| formula | space group | system | measured | method | remark | result |
|---|---|---|---|---|---|---|
| MnFeCo<sub>2</sub> | P2/m, No. 10 | - | - | r²SCAN | - | density of electronic states g(E) within roughly 0.2 eV on either side of the Fermi level 0.428 states/eV per atom; mean Fermi velocity ⟨v<sub>F</sub>⟩ 5.033 10⁵ m/s; spin polarization near the Fermi level -39.34 %; max. atomic spin moment m<sub>s</sub> 3.348 Bohr magnetons |
| CdMn<sub>2</sub>ZnTe<sub>4</sub> | R3m, No. 160 | - | - | GGA-PBE | doubtful: the gap is so narrow that the bands may be inverted | electron effective mass 0.80 mₑ |
| B2 ruthenium monoaluminide | Pm-3m, No. 221 | P = 5 GPa | RuAl (Pm-3m) at ambient pressure: band gap = 0 eV (metallic, no gap) | RPBE | - | calculated bandgap 0.00 eV |
| bcc cobalt metal | - | - | Co (Fm-3m): volume = 11.17 Å³/atom (diffraction) | GGA-PBEsol | - | cell volume per atom 10.6 Å^3/atom |
| lanthanum scandium oxide | R-3c, No. 167 | P = 2 GPa | - | SCAN | - | electron effective mass 1.14 mₑ |
| NaBiHfTiO<sub>6</sub> | F-43m, No. 216 | - | - | GGA-PBEsol | - | calculated lowest direct bandgap 1.316 eV |
| HfNb<sub>2</sub>CN<sub>2</sub> | P-3m1, No. 164 | - | - | MACE-MPA-0 (machine-learned potential) | - | lowest optical-branch frequency at the BZ center (negative for an imaginary mode) 76.75 cm^-1 |
| TaSi<sub>2</sub>C<sub>3</sub> | P3m1, No. 156 | - | - | MACE-MPA-0 (machine-learned potential) | - | cell volume per atom 11.8 Å^3/atom |